BaRuP [P4/nmm] / PET-OMat-S (machine-learned potential) / atomic volume: 27.8 Å^3/atom
BeZn4S3Te2 [R3m] / HSE06 / atomic volume: 22.3 Å^3/atom
rhombohedral Ca₃MoO₆ [R3̄] / PET-MAD-S 1.6 (machine-learned potential) / atomic volume: 13.8 Å^3/atom
Ba2Mg2AsPO [Cmcm] / r2SCAN / atomic volume: 23.0 Å^3/atom
ZnSiO3 [Ibam] / MACE-MPA-0 (machine-learned potential) (remark: doubtful: the cells may differ in a second way, such as a distortion that only some of them made, so their differences needn't come from the stated change) / atomic volume: 14.5 Å^3/atom; vs measured: ZnSiO3 (C2/c): volume = 11.05 Å³/atom (diffraction)
tetragonal Sc₃InN₄ [I4/mmm] / PET-OMAD-S (machine-learned potential) / atomic volume: 11.5 Å^3/atom
orthorhombic FePd₂Mn₃Ni₉ [Imm2] / PBEsol / atomic volume: 11.5 Å^3/atom
tetragonal VHg₂Ga [P4/mmm] / HSE06 / atomic volume: 17.6 Å^3/atom
tetragonal Sr₂ZrS₂Te₂ [I4/mmm] / r2SCAN / atomic volume: 30.0 Å^3/atom
monoclinic Ta₃W₂Mo [P2/m] / r2SCAN / atomic volume: 16.8 Å^3/atom
Ta2Nb3Fe [Cm] / HSE12s (remark: doubtful) / atomic volume: 17.5 Å^3/atom
tetragonal Rh₂CuAl₃ [P4/mmm] / PET-OMat-S (machine-learned potential) / atomic volume: 13.5 Å^3/atom
C40 TaSi₂ [P6₄22] / PET-OMat-S (machine-learned potential) / atomic volume: 14.7 Å^3/atom; vs measured: volume = 14.47 Å³/atom (diffraction)
monoclinic ScIn₂GaAl₃N₇ [Cm] / r2SCAN / atomic volume: 12.5 Å^3/atom
orthorhombic Ti₅Sn [Cmmm] / r2SCAN / atomic volume: 17.8 Å^3/atom
Ta6Ru5Rh [C2/m] / PET-OMat-S (machine-learned potential) / atomic volume: 16.0 Å^3/atom